rhombohedral CsIO₃ (R3m), lattice fixed to that of RbIO₃ / PBEsol (remark: doubtful: two programs disagree under PBEsol) / calculated lowest direct band-gap energy E_dir: 2.256 eV [experimental value: unstrained CsIO3 (R3m): band gap = 4.2 eV (powder)]
triclinic AgSnI₃ (P1) / vdW-DF-cx / calculated lowest direct band-gap energy E_dir: 1.499 eV